DFT results

rhombohedral lanthanum iron oxide in R-3c, rhombohedral (at 2.5 GPa) was studied in HISS, where its largest on-site spin moment equals 4.244 μB. In the lab, LaFeO3 (orthorhombic perovskite, Pnma) at ambient pressure shows an ordered moment of 4.6 μB (for Fe).

Within SCAN+rVV10, Co1 O3 Ta1 in R-3 (in the unit cell of CoVO3) is found to have a largest on-site spin moment of 1.897 μB.

double perovskite barium manganese tungstate was studied in mBJ (remark: not the ground state), where its largest on-site spin moment equals 4.497 μB. Measurements on it find an ordered moment of 4.5 μB (for Mn, give or take 0.1, at 2 K, by neutron diffraction, on a powder).

Tl<sub>2</sub>MoNaF<sub>6</sub> in Fm-3m, cubic was studied in HISS, where its largest on-site spin moment equals 2.013 μB.

Ce2O2Te in P-3m1 was studied in HSE06, where its largest on-site spin moment equals 0.943 μB.

Within r²SCAN0, RuHCl<sub>6</sub> in C2/m, monoclinic (at 2 GPa) is found to have a largest on-site spin moment of 2.066 μB.

Fe<sub>2</sub>KIO<sub>6</sub> in R3, rhombohedral was studied in PBEsol+SOC, where its largest on-site spin moment equals 3.637 μB and its maximum absolute m<sub>orb</sub> over all atomic sites equals 0.022 μB.

MoKCs<sub>2</sub>Cl<sub>6</sub> in Fm-3m, cubic was studied in AM05, where its largest on-site spin moment equals 2.389 μB.

Within vdW-DF-cx, alpha-MoCl3 in C2/m is found to have a largest on-site spin moment of 1.747 μB.

spinel nickel orthogermanate (-1% biaxial strain in the (001) plane) was studied in r2SCAN, where its largest on-site spin moment equals 1.674 μB, its total energy per atom referenced to zero strain equals 2.061 meV per atom and its average in-plane normal stress (+ tensile, − compressive) equals -3.373 GPa. When unstrained Ni2GeO4 (cubic, Fd-3m) is measured, the ordered moment is 2.2 μB (for Ni, 4.2 K).

Within HSE06, FeSnF6 in R-3 is found to have a largest on-site spin moment of 3.745 μB.

Within LDA+U, FeKO<sub>3</sub> in R3, rhombohedral is found to have a largest on-site spin moment of 2.756 μB.

Within PBEsol+U+SOC, NaNiCl3 in R-3 is found to have a largest on-site spin moment of 1.688 μB and a maximum absolute m<sub>orb</sub> over all atomic sites of 0.182 μB.

Within r2SCAN, CuAcSeO<sub>6</sub> in P312, trigonal (on the lattice of AcCuTeO6) (remark: doubtful: two programs disagree under PBEsol) is found to have a largest on-site spin moment of 0.973 μB.

Within LDA, Ba2RuGaO6 in Fm-3m (remark: not the ground state) is found to have a largest on-site spin moment of 1.473 μB.

Fr2MoAgI6 in Fm-3m was studied in HSE06, where its largest on-site spin moment equals 2.603 μB.

Within B1WC, RuLaBa<sub>2</sub>O<sub>6</sub> in R-3, rhombohedral (-1% uniaxial strain along [0001]) (remark: not the ground state) is found to have a largest on-site spin moment of 2.100 μB. Measurements on unstrained RuLaBa2O6 (P-1) find an ordered moment of 1.96 μB (powder, for Ru, neutron diffraction).

wolframite-type nickel(II) molybdate (-2% biaxial strain in the (010) plane) was studied in r2SCAN (remark: not the ground state), where its largest on-site spin moment equals 1.635 μB, its total energy per atom referenced to zero strain equals 7.774 meV per atom and its average in-plane normal stress (+ tensile, − compressive) equals -6.043 GPa. Experimentally, unstrained NiMoO4 (C2/m) has an ordered moment of 1.62 μB (for Ni, 1.5 K, neutron powder diffraction).

Within LDA, VRb<sub>2</sub>Cl<sub>3</sub>F in Immm, orthorhombic (+2.4% uniaxial strain along [001], other dimensions held) (remark: not the ground state) is found to have a largest on-site spin moment of 3.057 μB.

CoCsS<sub>2</sub> in Immm, orthorhombic (-3.6% uniaxial strain along [001]) was studied in HSE06, where its largest on-site spin moment equals 2.751 μB, its total energy per atom referenced to zero strain equals 2.376 meV per atom and its σ<sub>uniaxial</sub> (tensile > 0) equals -0.709 GPa.

Within PBEsol, M'-gadolinium orthotantalate (+2% biaxial strain in the (001) plane) is found to have a largest on-site spin moment of 6.869 μB, a total energy per atom referenced to zero strain of 7.821 meV per atom and an average in-plane normal stress (+ tensile, − compressive) of 4.844 GPa.

GdSbO<sub>4</sub> in P2/c, monoclinic was studied in TASK, where its largest on-site spin moment equals 6.747 μB.

CaNi4O8 in R-3m was studied in r²SCAN+SOC, where its largest on-site spin moment equals 1.647 μB and its maximum absolute m<sub>orb</sub> over all atomic sites equals 0.076 μB.

V<sub>4</sub>SiS<sub>8</sub> in F-43m, cubic was studied in HSE06, where its largest on-site spin moment equals 1.120 μB.

Au1 C1 Cr1 Sc2 in P4/mmm (under 4 GPa pressure) was studied in PBEsol (remark: doubtful: differences from other cells or methods may come from unequal k-meshes, smearings or other settings), where its largest on-site spin moment equals 1.342 μB.

Within HISS, CuMgNaF<sub>6</sub> in P312, trigonal is found to have a largest on-site spin moment of 1.358 μB.

VMgO<sub>3</sub> in Cmcm, orthorhombic (+1.6% biaxial strain in the (100) plane) was studied in PBEsol, where its largest on-site spin moment equals 0.760 μB, its total energy per atom referenced to zero strain equals 5.697 meV per atom and its average in-plane normal stress (+ tensile, − compressive) equals 4.037 GPa.

Within HSE06, vanadium(IV) selenide in Pnma, orthorhombic is found to have a largest on-site spin moment of 1.591 μB.

Within r²SCAN+rVV10, AlCoIrTa in R3m, rhombohedral (-3% biaxial strain in the (110) plane) is found to have a largest on-site spin moment of 1.603 μB, a total energy per atom referenced to zero strain of 38.08 meV per atom and an average in-plane normal stress (+ tensile, − compressive) of -15.08 GPa.

CuMoFr<sub>2</sub>I<sub>6</sub> in Fm-3m, cubic (at 1.5 GPa) was studied in PBE0 (remark: not the ground state), where its largest on-site spin moment equals 2.563 μB.

Ga<sub>2</sub>MnS<sub>2</sub>O<sub>2</sub> in C2, monoclinic was studied in r2SCAN (remark: not the ground state; doubtful: two programs disagree under PBEsol), where its largest on-site spin moment equals 4.223 μB.

TiCrNaS<sub>4</sub> in Cm, monoclinic was studied in LAK, where its largest on-site spin moment equals 2.952 μB.